Calculations on orthorhombic Cu3NbTe2S2 (space group Cmm2) with HSE06+D3 yield a calculated band gap of 1.62 eV.
Calculations on orthorhombic BaCdS2 (space group Pnma) with G0W0 with spin-orbit coupling yield a calculated band gap of 3.17 eV.
Calculations on monoclinic Rb2GeSe3 (space group C2/m) with HSE06 yield a calculated band gap of 2.45 eV.
Measurements on Ca3Mn2O7 (Cmc21) find a band gap of 1.29 eV (polycrystal, 295 K, diffuse reflectance). Calculations on tetragonal Ca3Mn2O7 with r2SCAN yield a calculated band gap of 1.32 eV.
Calculations on cubic CaSiO3 perovskite with HSE06 yield a calculated band gap of 5.89 eV.
With an optimally tuned hybrid with spin-orbit coupling, we obtain for tetragonal Sr3SiO5 (space group P4/ncc) a calculated band gap of 6.72 eV.
With HSE06, we obtain for orthorhombic Cs2AgNbS4 (space group Fddd) a calculated band gap of 3.18 eV.
Calculations on Ag4SiO4 (space group P42/n) with HSE06 yield a calculated band gap of 1.79 eV.
Calculations on orthorhombic BaSnS3 (space group Pnma) with HSE06 yield a calculated band gap of 1.78 eV.
Calculations on schafarzikite-type ZnSb2O4 with r2SCAN yield a calculated band gap of 3.03 eV.
Calculations on triclinic In17CrMo3O36 (space group P1) with HSE06 yield a calculated band gap of 3.04 eV.
With LDA, we obtain for trigonal Sc2CoCuSn2 (space group P3m1) a calculated band gap of 0.00 eV.
With r2SCAN, we obtain for SrCa(CO3)2 (space group Pmc21) a calculated band gap of 5.50 eV.
With G₀W₀@HSE06 with spin-orbit coupling, we obtain for Ba4Sn3O10 (space group Cmce) (start: HSE06) a calculated band gap of 5.63 eV.
Calculations on monoclinic SrCaCrNbO6 (space group Pc) with r2SCAN yield a calculated band gap of 2.27 eV.
Calculations on monoclinic AgPtPS2 (space group P21/c) with HSE06 yield a calculated band gap of 1.82 eV.